Simulation summary

Task: estimate the PBEsol result for Ge₂LaMn₂ (I4/mmm, no. 139).
Answer: cell volume per atom 17 Å³/atom

Q: What does PBE give for Ge₂NiZr (Pmn2₁, no. 31)?
A: The cell volume per atom is 16 Å³/atom.

Task: estimate the SevenNet-0 (machine-learned potential) result for lithium gallium disulfide (I4̄2d, no. 122).
Answer: cell volume per atom 20 Å³/atom
Experimentally, LiGaS2 (Pna21) has a volume of 19.90 Å³/atom (diffraction).

Task: estimate the PET-OMat-S (machine-learned potential) result for Co₆LiP₄ (P6̄m2, no. 187).
Answer: cell volume per atom 11 Å³/atom

Q: What does PBEsol give for CuRu₃ (Pm3̄m, no. 221)?
A: The cell volume per atom is 13 Å³/atom.

Task: estimate the PBEsol result for AgBiBr₆CsK (F4̄3m, no. 216).
Answer: cell volume per atom 35 Å³/atom

Q: What does r2SCAN give for vacancy-ordered double perovskite cesium chlorostannate?
A: The cell volume per atom is 32 Å³/atom.
Measurements on it find a volume of 30.97 Å³/atom (diffraction).

Q: What does optB88-vdW give for Li₂NbS₆Ta (R3, no. 146)?
A: The cell volume per atom is 19 Å³/atom.

Task: estimate the PET-OMat-S (machine-learned potential) result for AgAl₂Co (P4/mmm, no. 123).
Answer: cell volume per atom 14 Å³/atom

Task: estimate the GFN1-xTB (tight binding) result for AsB₂N (P3m1, no. 156).
Answer: cell volume per atom 10 Å³/atom

Q: What does PW91 give for CNTi₂ (P4/mmm, no. 123)?
A: The cell volume per atom is 10 Å³/atom.

Q: What does MACE-MPA-0 (machine-learned potential) give for Cs4TeSe5 (Cm)?
A: The cell volume per atom is 42 Å³/atom.

Q: What does r2SCAN give for niobium tetratelluride (P4/mcc, no. 124)?
A: The cell volume per atom is 30 Å³/atom.
Experimentally, it has a volume of 27.67 Å³/atom (diffraction).

Task: estimate the SevenNet-0 (machine-learned potential) result for MgZn3O4 (Pm-3m).
Answer: cell volume per atom 10 Å³/atom

Q: What does PET-MAD-S 1.6 (machine-learned potential) give for AlB₂N₃ (Cm, no. 8)?
A: The cell volume per atom is 9 Å³/atom.

Task: estimate the PBEsol result for C₃HfTa₂ (P3̄m1, no. 164).
Answer: cell volume per atom 11 Å³/atom

Q: What does SevenNet-l3i5 (machine-learned potential) give for Lu (P63/mmc)?
A: The cell volume per atom is 30 Å³/atom.
As measured, it has a volume of 29.69 Å³/atom (diffraction).

Q: What does CHGNet 0.3.0 (machine-learned potential) give for In₂O₈PV (Amm2, no. 38)?
A: The cell volume per atom is 13 Å³/atom.

Task: estimate the PET-OMat-S (machine-learned potential) result for indium gallium zinc oxide (R3m, no. 160).
Answer: cell volume per atom 12 Å³/atom

Task: estimate the MACE-MPA-0 (machine-learned potential) result for Cu₂NP₃Rb₂Ti₂ (Fmm2, no. 42).
Answer: cell volume per atom 23 Å³/atom

Q: What does MACE-MPA-0 (machine-learned potential) give for Ba₂CaOPb (P4/mmm, no. 123)?
A: The cell volume per atom is 31 Å³/atom.

Task: estimate the PBEsol result for Al₃Ga₂Sb₅ (Imm2, no. 44).
Answer: cell volume per atom 29 Å³/atom

Q: What does SevenNet-l3i5 (machine-learned potential) give for Sc4Al3GaO12 (R3)?
A: The cell volume per atom is 11 Å³/atom.

Task: estimate the PET-MAD-S 1.6 (machine-learned potential) result for Al₄AsPSb₂ (Cm, no. 8).
Answer: cell volume per atom 25 Å³/atom

Q: What does PBEsol give for B2 MgPd?
A: The cell volume per atom is 16 Å³/atom.
Experimentally, MgPd (Pm-3m) has a volume of 15.78 Å³/atom (diffraction).

Q: What does PBE give for Au₄MnSc (C2/m, no. 12)?
A: The cell volume per atom is 18 Å³/atom.

Task: estimate the PBEsol result for Al₃Cu (Pm3̄m, no. 221).
Answer: cell volume per atom 15 Å³/atom

Q: What does PBEsol give for MgCdZn3Se5 (Imm2)?
A: The cell volume per atom is 24 Å³/atom.

Task: estimate the PBEsol result for elemental sulfur (Pm3̄m, no. 221).
Answer: cell volume per atom 16 Å³/atom
In experiments on S (Fddd), the volume is 25.76 Å³/atom (298 K, diffraction).

Q: What does PBEsol give for NbW₄ (I4/mmm, no. 139)?
A: The cell volume per atom is 16 Å³/atom.

Q: What does LDA give for germanium(IV) oxide (P6₃/mmc, no. 194)?
A: The cell volume per atom is 20 Å³/atom.
As measured, GeO2 (P42/mnm) has a volume of 9.23 Å³/atom (diffraction).

Task: estimate the SevenNet-l3i5 (machine-learned potential) result for Si₄TaTi (F222, no. 22).
Answer: cell volume per atom 15 Å³/atom